First-principles data

According to PBEsol, Nb₂CN in Pmm2 has a cell length a of 3.128 Å, a length of lattice vector b of 4.390 Å, a c-axis length of 9.420 Å, a ρ of 8.157 g/cm³ and a mean NN distance of 2.182 Å.

According to PBE+D3(BJ), W3MoS4Se4 in Pmm2 (-1% biaxial strain in the (010) plane) has a cell length a of 3.181 Å, a length of lattice vector b of 12.50 Å, a c-axis length of 5.510 Å, a ρ of 8.273 g/cm³, a mean NN distance of 2.463 Å and a minimum first-shell distance around W of 2.413 Å.

At the PBE+U level, Eu2Re3Ru in P63/mmc shows a cell length a of 5.353 Å and a c-axis length of 9.326 Å.

According to PBE+D3(BJ), TaVSe₅ in Pm has a cell length a of 6.391 Å, a length of lattice vector b of 3.758 Å, a c-axis length of 8.451 Å, a ρ of 5.433 g/cm³, a mean NN distance of 2.317 Å and an angle between the a and c axes of the conventional cell of 109.3 °.

According to PBE+D3(BJ), LiVNBr in P6̄m2 (at a pressure of 6 GPa) has a cell length a of 2.975 Å, a c-axis length of 12.04 Å, a ρ of 5.464 g/cm³, a mean NN distance of 2.167 Å, a minimum first-shell distance around V of 2.079 Å and a distance from V to its farthest first-shell neighbor of 2.496 Å.

According to PBE, LiBeAs in P4/nmm ((110) biaxial strain, ε = +0.75%) has a cell length a of 3.749 Å, a c-axis length of 6.245 Å, a ρ of 3.439 g/cm³, a mean NN distance of 2.453 Å, a minimum first-shell distance around Li of 2.686 Å and a distance from Li to its farthest first-shell neighbor of 2.863 Å. As measured, unstrained LiBeAs (ZrSiS type, P4/nmm) has a = 3.749, c = 6.219 Å (single crystal, X-ray diffraction) and a density of 3.41 g/cm³ (single crystal).

According to PBE, V₄Ni₄B₂Si₅ in I4/mmm has a cell length a of 12.00 Å and a c-axis length of 4.783 Å.

At the PBEsol level, Fe₂PtPd in Pmmm shows a cell length a of 2.677 Å, a length of lattice vector b of 3.709 Å, a c-axis length of 5.364 Å, a ρ of 12.88 g/cm³ and a mean NN distance of 2.649 Å.

At the PBE level, LaFePtSi₂ in I4̄m2 shows a cell length a of 4.088 Å, a c-axis length of 10.31 Å, a ρ of 8.596 g/cm³ and a mean NN distance of 2.557 Å.

According to PBEsol, tetragonal perovskite monostrontium ruthenate in I4/mcm ((001) biaxial strain, ε = -1%) has a cell length a of 5.427 Å, a c-axis length of 7.972 Å, a ρ of 6.696 g/cm³, a mean NN distance of 2.076 Å, a minimum first-shell distance around O of 1.957 Å and a distance from O to its farthest first-shell neighbor of 1.993 Å. In the lab, unstrained SrRuO3 (orthorhombic, Pnma) shows a density of 6.484 g/cm³.

At the r2SCAN level, marcasite-type osmium diantimonide shows a cell length a of 5.965 Å, a length of lattice vector b of 6.723 Å, a c-axis length of 3.242 Å, a ρ of 11.08 g/cm³, a mean NN distance of 2.644 Å and a minimum first-shell distance around Sb of 2.644 Å. As measured, OsSb2 (Pnnm) has a = 5.941, b = 6.687, c = 3.211 Å (diffraction, on the paper's own axes) and a density of 11.291 g/cm³ (loellingite).

At the PBEsol level, Mo4MnFeB4 in P4/m shows a cell length a of 5.723 Å, a c-axis length of 3.139 Å, a ρ of 8.687 g/cm³, a mean NN distance of 2.120 Å, a minimum first-shell distance around Fe of 2.308 Å and a distance from Fe to its farthest first-shell neighbor of 2.308 Å.